DFT results

r2SCAN predicts that MgAgZn2Se4 (Ama2) has a V/N of 24.4 Å³ per atom. PBEsol gives Mn8Co10NiPd (I4/mmm) (at 2.5 GPa) a V/N of 11.0 Å³ per atom. MACE-MPA-0 (machine-learned potential) predicts that paramontroseite vanadium dioxide ((010)-plane biaxial strain: -2.4%) (remark: doubtful: it relaxed to a cell whose proportions differ from the given one's by over 8%) has a V/N of 11.1 Å³ per atom. In experiments on unstrained VO2 (Pnma), the volume is 11.21 Å³/atom (diffraction). MACE-MPA-0 (machine-learned potential) predicts that CaHgZnSi2 (I-4m2, no. 119) has a V/N of 20.3 Å³ per atom.